Simulation summary

H₂MnO₂ (space group No. 12) | r2SCAN+rVV10 | largest atomic spin magnetic moment: 4.555 Bohr magnetons [experimental value: H2MnO2 (P-3m1): ordered moment 4.95 μB (for Mn, at a low temperature)]
F₃NiO (space group No. 12) | r2SCAN+rVV10 | largest atomic spin magnetic moment: 2.047 Bohr magnetons
Eu₄OSb₂ (space group No. 139) | HSEsol | largest atomic spin magnetic moment: 6.739 Bohr magnetons
CaCoMoO₆Sr (space group No. 84) | HSE06 hybrid DFT | largest atomic spin magnetic moment: 2.700 Bohr magnetons
AgCr₃O₈ (space group No. 12) | DFT-LDA | largest atomic spin magnetic moment: 2.330 Bohr magnetons
Br₆CrNa₃ (space group No. 163) | DFT-LDA | largest atomic spin magnetic moment: 3.256 Bohr magnetons
Ag2CrS2F (space group P-3m1), spins parallel | r2SCAN meta-GGA | largest atomic spin magnetic moment: 2.910 Bohr magnetons
BaFeO₆Pt (space group No. 163), spin-polarized, FM | HSE06 hybrid DFT | largest atomic spin magnetic moment: 2.790 Bohr magnetons
F₆SrV (space group No. 166), antiferromagnetic order between adjacent (0001) planes | DFT (PBEsol) | largest atomic spin magnetic moment: 0.919 Bohr magnetons | total energy referenced to the ferromagnetically initialised calculation: 14.93 meV per V atom
Mn2NiZnC (space group P4/mmm), spins parallel | WC | largest atomic spin magnetic moment: 1.920 Bohr magnetons
Cr₃Cu₂SbSe₈ (space group No. 166), ++− spin pattern | HSE06 hybrid DFT | largest atomic spin magnetic moment: 3.028 Bohr magnetons
theophrastite (H₂NiO₂) | r2SCAN+rVV10 | largest atomic spin magnetic moment: 1.686 Bohr magnetons [experimental value: ordered moment 2 μB (beta, brucite type, powder, for Ni, neutron diffraction)]
As₂CsO₇V (space group No. 5), +1.5% biaxial strain parallel to (010) | DFT (PBEsol) | largest atomic spin magnetic moment: 1.397 Bohr magnetons | ΔE vs. the undeformed cell: 1.215 meV/atom | average in-plane stress (tensile positive): 0.793 GPa
NpNi2 (space group R-3m), +0.5% uniaxial strain along [0001] | r2SCAN meta-GGA (remark: doubtful: the result may have an error that comes from the set-up or the analysis) | largest atomic spin magnetic moment: 3.324 Bohr magnetons
Ba₂MnO₈P₂ (space group No. 12), -0.8% biaxial strain parallel to (001) | HSE06 hybrid DFT | largest atomic spin magnetic moment: 4.341 Bohr magnetons | ΔE vs. the undeformed cell: 0.978 meV/atom | average in-plane stress (tensile positive): -1.203 GPa
Cs₄MoS₄ (space group No. 215), using the Rb₄MoS₄ cell parameters | DFT (PBEsol) | largest atomic spin magnetic moment: 1.307 Bohr magnetons
CaCr₂S₄ (space group No. 10), magnetic configuration: parallel | LDA+U | largest atomic spin magnetic moment: 2.869 Bohr magnetons
ordered MoIn₀.₅Ga₀.₅O₄ (space group No. 44), [001]–[010] shear strain: +1.5% | HSE06 hybrid DFT | largest atomic spin magnetic moment: 1.058 Bohr magnetons
Br₅Cs₂MoO (space group No. 107) | ωB97X | largest atomic spin magnetic moment: 0.928 Bohr magnetons
CuO₄S (space group No. 82) | r2SCAN+SOC | largest atomic spin magnetic moment: 0.698 Bohr magnetons | maximum magnitude of the site-projected orbital moment: 0.090 Bohr magnetons [experimental value: CuO4S (Pnma): ordered moment 1 μB (for Cu, roughly, by neutron diffraction)]
Ac₂NaRuSe₆ (space group No. 225) | HSE06 hybrid DFT (remark: not the ground state) | largest atomic spin magnetic moment: 1.703 Bohr magnetons
MnGe2SeTe2 (space group Immm) | optB88-vdW (remark: not the ground state) | largest atomic spin magnetic moment: 4.358 Bohr magnetons
Na₃O₄Pu (space group No. 69) | PBEsol+SOC | largest atomic spin magnetic moment: 2.825 Bohr magnetons | maximum magnitude of the site-projected orbital moment: 1.656 Bohr magnetons
Ag₂FeS₄Sn (space group No. 42), +2% biaxial strain parallel to (001) | DFT (PBEsol) | largest atomic spin magnetic moment: 3.070 Bohr magnetons | ΔE vs. the undeformed cell: 3.029 meV/atom | average in-plane stress (tensile positive): 1.119 GPa
Cs₄O₄Ru (space group No. 12) | DFT (PBEsol) | largest atomic spin magnetic moment: 1.243 Bohr magnetons
Br₅FeLi₂ (space group No. 8) | vdW-DF-cx | largest atomic spin magnetic moment: 3.727 Bohr magnetons
C₂H₈MnN₂O₄Te₂ (space group No. 14), P = 8 GPa | HLE16 | largest atomic spin magnetic moment: 4.656 Bohr magnetons
F₆GeMn (space group No. 2) | PBEsol+U | largest atomic spin magnetic moment: 4.671 Bohr magnetons
Br₆HgMn (space group No. 12) | HSE06 hybrid DFT | largest atomic spin magnetic moment: 3.619 Bohr magnetons
Ba₂MnO₃ (space group No. 164) | SCAN | largest atomic spin magnetic moment: 4.543 Bohr magnetons
Fe6In2N (space group P4/mmm) | DFT (PBEsol) | largest atomic spin magnetic moment: 2.393 Bohr magnetons | magneto-crystalline anisotropy energy per atom (positive values indicate an easy axis): -0.010 meV/atom | K_MCA (> 0 for an easy axis): -0.141 MJ/m³ | mL (most magnetic element): 0.047 Bohr magnetons
Cl₇FeTe (space group No. 1) | r2SCAN0 | largest atomic spin magnetic moment: 4.081 Bohr magnetons